Calculated properties

1. Hf1 O5 W1 in Pmn2₁: GGA-PBEsol me* 0.74 m_0
2. ordered Mg₀.₂Zn₀.₈O in I-4m2, 2.5 GPa: r²SCAN me* 0.24 m_0
3. Al2 As6 Ga3 In1 in P31m: PBE+D3(BJ) me* 0.05 m_0
4. Ge3Si3N8 in Imm2, +2% biaxial strain in the (001) plane, other dimensions held: GGA-PBE me* 0.39 m_0
5. Cd4 S2 Se1 Te1 in Cm: GGA-PBEsol me* 0.07 m_0
6. O1 Sn1, two-dimensional structure, ΔL/L0 = +4% along the in-plane direction orthogonal to a shortest lattice vector, other dimensions clamped: GGA-PBEsol me* 0.44 m_0
7. Hf1 O6 Si2 in C2, (001) in-plane biaxial strain of +1.6%: SCAN me* 0.54 m_0
8. O8 Pb2 Te1 W1 in I-4: r²SCAN me* 1.38 m_0
9. Sc2GaAlO6 in R3: DFT-LDA me* 2.54 m_0
10. Si2GeN4 in P21/m, -2% uniaxial strain along [010]: PBE+D3(BJ) (remark: doubtful) me* 0.54 m_0
11. Bi2 In4 Se1 Te8 in Cm: r2SCAN+rVV10 (remark: doubtful: the gap is so narrow that the bands may be inverted) me* 0.18 m_0
12. Hf1 O6 Pb2 Ti1 in P4/mmm: GGA-PBEsol me* 0.73 m_0
13. Mg4 O8 Si1 Sn1 in F-43m, +3% (001) biaxial strain, out-of-plane dimension fixed: r²SCAN me* 0.33 m_0
14. M'-YTaO4 in P2/c: MS2 me* 1.86 m_0
15. Br3 Cs2 I3 Sn1 in R3m, +2% (11-20) biaxial strain, out-of-plane dimension fixed: GGA-PBEsol me* 0.25 m_0
16. Ge6 Pb1 Si5 in Cm: LAK (remark: doubtful) me* 0.30 m_0
17. Cu1 H2 K1 O2 in C2, 10 GPa: PBE+D3(BJ) me* 0.72 m_0
18. GaAlPAs in Pmm2, -2.4% uniaxial strain along [010]: WC me* 0.32 m_0
19. Ge2 O6 Sn1 in C222, 8 GPa: r²SCAN me* 0.30 m_0
20. Fe1 H6 Mg1 Pb1 in F-43m: GGA-PBEsol me* 0.76 m_0
21. O8 Si2 Sr2 Zr1 in P4bm: GGA-PBE me* 0.49 m_0
22. WMoS2Se2 in P-6m2, +1.5% uniaxial strain along [1-100], other dimensions held: r2SCAN+D3(BJ)-ATM me* 0.40 m_0
23. Zn4S2SeTe in P3m1: GGA-PBE me* 0.11 m_0
24. C1 Si1 in P-6m2, +1% strain applied along the [1-100] axis: r2SCAN+rVV10 me* 0.41 m_0; vs observed: unstrained C1 Si1 (phase not stated): electron mass 0.6 m_e
25. beta-Cu2HgI4 in I-42m: DFT-LDA me* 0.16 m_0
26. Al1 Ga1 Hg1 S4 in P2, applied [010]–[100] shear of +1.5%: GGA-PBEsol me* 0.21 m_0
27. Se8 Sn3 Zr1 in P-3m1: PBE+D3(BJ) (remark: doubtful: the gap is so narrow that the bands may be inverted) me* 0.42 m_0
28. Zr3Si3N8 in R3, -3% biaxial strain in the (0001) plane: DFT-LDA me* 1.26 m_0
29. ZrSnS4 in P-3m1: rev-vdW-DF2 me* 0.48 m_0
30. Bi2 O2 Se1 in I4/mmm, 1.5 GPa: DFT-LDA me* 0.15 m_0; vs observed: Bi2 O2 Se1 (body-centred tetragonal, I4/mmm) at ambient pressure: electron mass 0.14 m_e (single crystal, in the basal plane, 10 K, ARPES)
31. Br4 Cd3 Cl2 in P-1, -3.6% (100) biaxial strain, out-of-plane dimension fixed: rev-vdW-DF2 me* 0.27 m_0
32. Cl2 K1 Tl1 in P-3m1: r²SCAN me* 0.47 m_0